Calculated properties

DFT-r2SCAN predicts that AlCuNi₂ (space group P4/mmm) has a volume per atom of 11.2 Å³ per atom.

DFT-r2SCAN gives Ge₈Yb₃ (space group P1̄) a volume per atom of 21.2 Å³ per atom. When it is measured, the volume is 21.10 Å³/atom (diffraction).

r²SCAN+rVV10 gives MnN4H8Cl2 (space group C2/m) a volume per atom of 9.6 Å³ per atom. Experiment gives it a volume of 10.02 Å³/atom (diffraction).

DFT-r2SCAN predicts that La₃Mg₇Sn₄ (space group C2/m) has a volume per atom of 26.3 Å³ per atom.

r²SCAN+rVV10 gives C₁₇H₁₅N₇O (space group P1̄) a volume per atom of 9.3 Å³ per atom.

r²SCAN+rVV10 gives BiInMg (space group F4̄3m) a volume per atom of 28.9 Å³ per atom.

DFT-r2SCAN predicts that CoKS₂ (space group P3̄m1) has a volume per atom of 18.4 Å³ per atom.

r²SCAN+rVV10 predicts that C₂₀H₁₄F₄I₂N₄O₂ (space group P1̄) has a volume per atom of 11.3 Å³ per atom. In the lab, C20H14F4I2N4O2 (P-1) shows a volume of 11.90 Å³/atom (150 K, diffraction).

DFT-r2SCAN gives Na₂O₇Si₂Sn (space group P1̄) a volume per atom of 11.9 Å³ per atom.

DFT-r2SCAN gives Ba₂O₅Y₂ (space group P4/mmm) a volume per atom of 18.0 Å³ per atom.

DFT-r2SCAN predicts that Sc3GaN (space group Pm-3m) has a volume per atom of 16.7 Å³ per atom.

DFT-r2SCAN gives RhScZn₂ (space group Pmmn) a volume per atom of 15.2 Å³ per atom.

DFT-r2SCAN gives Cu₂Ti (space group I4/mmm) a volume per atom of 13.2 Å³ per atom.

DFT-r2SCAN gives CeErS₃ (space group P2₁/m) a volume per atom of 23.1 Å³ per atom. When CeErS3 (Pnma) is measured, the volume is 23.05 Å³/atom (193 K, diffraction).

r²SCAN+rVV10 predicts that ordered In₀.₅Al₀.₅Se (space group Cm) has a volume per atom of 26.5 Å³ per atom.

DFT-r2SCAN predicts that AlPt₅Sb (space group P4/mmm) has a volume per atom of 16.7 Å³ per atom.

DFT-r2SCAN gives Li₃Pm₂PrSe₆ (space group C2/m) a volume per atom of 24.9 Å³ per atom.

DFT-r2SCAN predicts that CCoMnSi₂Y₂ (space group Cm) has a volume per atom of 15.7 Å³ per atom.

r²SCAN+rVV10 gives Br₂Cl₂Rb₂Sn (space group I4/mmm) a volume per atom of 36.6 Å³ per atom.

r²SCAN+rVV10 gives Br₄GaOTa (space group C2) a volume per atom of 25.8 Å³ per atom.

DFT-r2SCAN predicts that Zr4Co2Al5 (space group P2/m) has a volume per atom of 17.8 Å³ per atom.

DFT-r2SCAN gives LaPt2Ge (space group Pnma) a volume per atom of 20.0 Å³ per atom.

r²SCAN+rVV10 predicts that Cl₈CuHg₂K (space group P1̄) has a volume per atom of 27.6 Å³ per atom.

r²SCAN+rVV10 predicts that RbK2In3Br6 (space group C2/m) has a volume per atom of 36.2 Å³ per atom.